Task: estimate the PET-OMat-S (machine-learned potential) result for BaSnS₂ (P2₁/c).
Answer: formation energy -1.31 eV per atom

Task: estimate the PBE+D3(BJ) result for P4SeS5 (Cm) (at 0.5 GPa).
Answer: longest distance from Se to its first shell of neighbours 2.466 Å and change in volume -2.041 %

Task: estimate the rev-vdW-DF2 result for Sn₄PtSe₁₀ (P3̄m1).
Answer: density of states within about 0.4 eV of the Fermi level 0.163 states/eV per atom

Q: What does GGA-PBEsol give for CoPt₂NiSi₂ (R3m) (at 6 GPa)?
A: The volume is 13.7 Å³ per atom.

When Hf2Au (I4/mmm) is measured, the volume is 20.19 Å³/atom (diffraction).
Task: estimate the GGA-PBE result for Hf₂Au (I4/mmm).
Answer: volume 20.5 Å³ per atom

Task: estimate the PET-MAD-S 1.6 (machine-learned potential) result for Ga₃AlN₃P (P3m1).
Answer: lowest optical phonon at the zone centre (negative if imaginary) 49.72 cm⁻¹

Task: estimate the r²SCAN result for hexagonal Gd2O3 (P-3m1) (-4.5% uniaxial strain along [1-100]).
Answer: lowest optical phonon at the zone centre (negative if imaginary) 102.5 cm⁻¹

Q: What does DFT-LDA give for Fe₇W (Im3̄m) (shear strain of +1.5% between the [110] and [001] directions)?
A: The density of states within about 0.2 eV of the Fermi level is 0.651 states/eV per atom, the spin polarisation near the Fermi level is 3.62 %, the largest spin moment on one atom is 2.306 μB, the energy relative to the unstrained cell is 1.205 meV/atom and the shear stress is 2.322 GPa.

Q: What does DFT-LDA give for TaSbO5 (Amm2)?
A: The calculated band gap is 1.13 eV.

Q: What does GGA-PBEsol give for an ultrathin sheet of Sn₂Ge₂S₄TeSe₃ (-1.6% in-plane biaxial strain) (remark: doubtful: the k-mesh, or the interpolation on it, may be too coarse)?
A: The shortest distance from Ge to its first shell of neighbours is 2.455 Å.

Task: estimate the PET-OMat-S (machine-learned potential) result for WMoC (P3m1) ([11̄00] axis strained uniaxially by -1.5%).
Answer: volume 12.5 Å³ per atom

In experiments on GeO2 (rutile, P42/mnm) at ambient pressure, the band gap is 4.68 eV (10 K, optical absorption).
Task: estimate the HSE06@PBE result for tetragonal GeO₂ (at 2.5 GPa).
Answer: calculated band gap 3.56 eV

Q: What does GGA-PBE give for LaNi₂PbSi (I4mm)?
A: The formation energy is -0.48 eV per atom.

Task: estimate the PET-OMat-S (machine-learned potential) result for Tl₂MgZnH₆ (Fm3̄m).
Answer: lowest optical phonon at the zone centre (negative if imaginary) 44.27 cm⁻¹

Task: estimate the RPBE result for LaAs (P6₃/mmc) (initial structure: NiAs type).
Answer: calculated band gap 0.00 eV

Q: What does vdW-DF-cx give for WMoN2 (P3m1) (+1.5% biaxial strain in the (0001) plane)?
A: The density of states within about 0.2 eV of the Fermi level is 0.344 states/eV per atom.

Task: estimate the LDA (VWN) result for In₂Al₂AsSb₃ (Pmm2) (remark: doubtful: the gap is so narrow that the bands may be inverted).
Answer: mean electron effective mass 0.03 electron masses

Task: estimate the GGA-PBEsol result for RuCoSi₄ (P4/mmm).
Answer: lattice constant a 3.729 Å, lattice constant c 5.849 Å, density 5.559 g/cm³ and mean distance to the nearest neighbour 2.316 Å

Task: estimate the GGA-PBEsol result for WZr₂SnS₈ (C2/m) (remark: doubtful: it includes the strain energy of another functional's geometry).
Answer: formation energy -0.99 eV per atom

Task: estimate the PET-MAD-S 1.6 (machine-learned potential) result for MoAl₅ (P6₃22).
Answer: elastic constant C44 89.99 GPa

Q: What does MACE-MPA-0 (machine-learned potential) give for ZrGeSiO₆ (P2)?
A: The formation energy is -2.62 eV per atom.

Q: What does GGA-PBEsol give for CdHgZnTe₃ (P3m1)?
A: The bulk modulus is 44 GPa.

Task: estimate the GGA-PBE result for SiGe (C2/m) (biaxially strained by +1.5% in the (100) plane).
Answer: hole mass (harmonic mean over directions) 0.115 m_e, energy relative to the unstrained cell 5.190 meV/atom and mean in-plane stress, positive in tension 2.482 GPa

As measured, FePt (P4/mmm) has a net moment of 1.7 μB/atom.
Task: estimate the GGA-PBE result for FePt (R3̄m).
Answer: net magnetic moment 1.59 μB per atom